In experiments on unstrained InN (P63mc), the band gap is 0.7 eV (approximate). According to PBE0, InN (uniaxially strained by -0.8% along [11$\bar{2}$0]) has a calculated lowest direct bandgap of 1.352 eV, an energy relative to the unstrained structure of 0.647 meV/atom and a stress along the uniaxial loading direction (positive for tension) of -1.400 GPa.
At the HISS+SOC level, BiSbTe$_3$ (P2/m, No. 10) (remark: doubtful: the k-points may have missed a band edge, or a crossing of bands) shows a calculated lowest direct bandgap of 0.264 eV.
In experiments on In0.5Al0.5P (alloy, F-43m), the smallest direct gap is 2.61 eV (film, 6e+17 carriers per cm³, p-type cladding layer in laser structure, photoreflectance). According to DFT (r2SCAN), ordered In$_{0.5}$Al$_{0.5}$P (I$\bar{4}$2d, No. 122) (+3% (001) biaxial strain, out-of-plane dimension fixed) has a calculated lowest direct bandgap of 1.824 eV.
At the hybrid DFT (HSE06) level, LiGaSTe (I2$_1$2$_1$2$_1$, No. 24) shows a calculated lowest direct bandgap of 2.995 eV and a m$_h$* (harmonic average over directions) of 0.430 m_e.
At the r²SCAN50 level, K$_2$HfWO$_6$ (Fm$\bar{3}$m, No. 225) shows a calculated lowest direct bandgap of 6.624 eV.
According to DD-RSH-CAM, YLaO3 (R32) has a calculated lowest direct bandgap of 6.966 eV.
At the hybrid DFT (HSE06) level, AgBO$_2$ (I$\bar{4}$2d, No. 122) shows a calculated lowest direct bandgap of 3.335 eV.
According to GW (G0W0@HSE06), ScYN$_2$ (P$\bar{3}$m1, No. 164) has a calculated lowest direct bandgap of 1.655 eV.
According to hybrid DFT (HSE06), Rb2LiBi (Cmcm) (-1% biaxial strain in the (001) plane) has a calculated lowest direct bandgap of 1.025 eV, an energy relative to the unstrained structure of 0.623 meV/atom and a ⟨σ$_∥$⟩ (tension positive) of -0.243 GPa.
At the GW (G0W0@PBEsol) level, LiCaAs (P$\bar{6}$m2, No. 187) shows a calculated lowest direct bandgap of 1.895 eV.
At the DFT (r2SCAN) level, Cd$_2$Pb$_2$SSe$_3$ (P3m1, No. 156) shows a calculated lowest direct bandgap of 1.755 eV.
According to r²SCANh, Ba$_2$Zn$_2$AsSbF$_2$ (P4mm, No. 99) has a calculated lowest direct bandgap of 0.649 eV.
According to WC, ScIn$_2$AlN$_4$ (R3m, No. 160) ((0001)-plane biaxial strain: +1%) has a calculated lowest direct bandgap of 1.678 eV.
At the HSE06+D3(BJ) level, BSe (R$\bar{3}$m, No. 166) ((0001)-plane biaxial strain: -0.8%) shows a calculated lowest direct bandgap of 4.006 eV, an energy relative to the unstrained structure of 2.201 meV/atom and a ⟨σ$_∥$⟩ (tension positive) of -2.715 GPa.
At the DFT (r2SCAN) level, Pb$_3$SeTe$_2$ (Immm, No. 71) ((001)-plane biaxial strain: +2%) shows a calculated lowest direct bandgap of 0.905 eV.
At the hybrid DFT (HSE06) level, Ba$_3$Bi$_2$ (R$\bar{3}$, No. 148) shows a calculated lowest direct bandgap of 0.270 eV.
According to hybrid DFT (HSE06), Li$_2$PbGeS$_4$ (I$\bar{4}$2m, No. 121) (+2.4% axial strain along [001] at fixed cross-section) has a calculated lowest direct bandgap of 3.049 eV.
At the DFT (r2SCAN) level, RbKBr$_2$F$_2$ (Cmcm, No. 63) ((100)-plane biaxial strain: +3%) shows a calculated lowest direct bandgap of 2.370 eV.
In experiments on unstrained CdS (sphalerite, F-43m), the band gap is 2.42 eV (298 K). According to DD-PBE0, zinc-blende CdS (F-43m) (+1% biaxial strain in the (110) plane) has a calculated lowest direct bandgap of 2.023 eV.
According to hybrid DFT (HSE06), HgPbS$_2$ (P$\bar{4}$m2, No. 115) has a calculated lowest direct bandgap of 1.646 eV.
At the DFT (PBEsol) level, CaWO$_4$ (I4$_1$/a, No. 88) ((001)-plane biaxial strain: -0.75%) shows a calculated lowest direct bandgap of 4.091 eV.
At the hybrid DFT (HSE06) level, GaAl$_5$PAs$_5$ (P3m1, No. 156) shows a calculated lowest direct bandgap of 2.157 eV.
According to hybrid DFT (HSE06), GaAlN2 (Pmmn) (+3% shear strain between [010] and [001]) has a calculated lowest direct bandgap of 3.646 eV.
At the CAM-B3LYP level, AgGa3As2Se2 (P-4m2) shows a calculated lowest direct bandgap of 3.256 eV.
Experimentally, unstrained AlSb (F-43m) has a smallest direct gap of 2.21 eV (298 K). According to DSH, AlSb (shear strain of +1.5% between the [110] and [001] directions) has a calculated lowest direct bandgap of 2.252 eV.
According to DFT (r2SCAN), InGaB2N4 (I-42m) (-1.6% uniaxial strain along [001]) has a calculated lowest direct bandgap of 2.485 eV.
According to hybrid DFT (HSE06), Mg$_5$ZnO$_6$ (P$\bar{4}$m2, No. 115) (under 3 GPa pressure) has a calculated lowest direct bandgap of 4.021 eV.
At the PBE0 level, Ga$_4$BAs$_5$ (R3m, No. 160) (uniaxially strained by -1% along [11$\bar{2}$0]) shows a calculated lowest direct bandgap of 1.281 eV, an energy relative to the unstrained structure of 0.893 meV/atom and a stress along the uniaxial loading direction (positive for tension) of -1.368 GPa.
At the DFT (PBEsol) level, Rb$_2$TeO$_3$ (P321, No. 150) ((0001)-plane biaxial strain: +1.5%) shows a calculated lowest direct bandgap of 3.691 eV.
At the HISS level, In$_2$Al$_5$As$_6$Sb (R3m, No. 160) shows a calculated lowest direct bandgap of 0.646 eV.
When Ag2ZnSiS4 (Pc) is measured, the optical gap is 3.28 eV (at an unstated temperature, by diffuse reflectance spectroscopy). At the r²SCAN+D3(BJ)-ATM level, Ag$_2$ZnSiS$_4$ (Pc, No. 7) shows a calculated lowest direct bandgap of 2.403 eV.
According to vdW-DF3-opt1, Cd$_3$Zn$_2$Se$_3$STe (Cm, No. 8) (uniaxially strained by -1% along [010]) has a calculated lowest direct bandgap of 0.165 eV.